Ga3AsSb2 in Cmc21; B3LYP; calculated band gap E_g: 0.65 eV
cubic AlN in F-43m, -3% uniaxial strain along [110], other dimensions held; HSEsol; calculated band gap E_g: 4.31 eV; vs measured: unstrained AlN (zincblende, F-43m): band gap 5.34 eV
ordered AlAs0.6Sb0.4 in R3m, on the lattice of Ga5As3Sb2; HISS; calculated band gap E_g: 1.59 eV
ordered In0.5Sc0.25Ga0.25N in R3m; hybrid DFT (HSE06); calculated band gap E_g: 2.38 eV
Cd7Sn3 in C2/m; hybrid DFT (HSE06); calculated band gap E_g: 0.00 eV
Ti2MnFeRu4 in I4/mmm; hybrid DFT (HSE06); calculated band gap E_g: 0.00 eV
Sn2GeSe3 in P3m1, +1.6% biaxial strain in the (11-20) plane; DFT (r2SCAN); calculated band gap E_g: 0.26 eV
InAlN2 in Pmn21, +1.6% uniaxial strain along [010]; hybrid DFT (HSE06); calculated band gap E_g: 2.12 eV; vs measured: Al0.5In0.5N (alloy, wurtzite, P63mc): optical gap 2.56 eV (film, sputtered on sapphire, degenerate n-type 10^20-10^21 cm-3, Burstein-Moss shifted)
Ga2SSe2 in I41md; B3LYP; calculated band gap E_g: 3.09 eV
Hf4SSe5Te2 in Pm; HISS; calculated band gap E_g: 0.36 eV
Eu2PdCuP2 in P-6m2, on the lattice of Ca2PdCuP2; hybrid DFT (HSE06); calculated band gap E_g: 0.00 eV
LaWN2 in P4/mmm; HSEsol+SOC; calculated band gap E_g: 0.00 eV
YMn2GeSi in I4mm; DFT (LDA); calculated band gap E_g: 0.00 eV
Zr2PtS6 in P-3m1, +3% uniaxial strain along [1-100]; TASK; calculated band gap E_g: 1.16 eV
Hf3CN2 in P-3m1; rSCAN; calculated band gap E_g: 0.00 eV
rock-salt NaBr; hybrid DFT (HSE06); calculated band gap E_g: 5.42 eV; vs measured: band gap 7.1 eV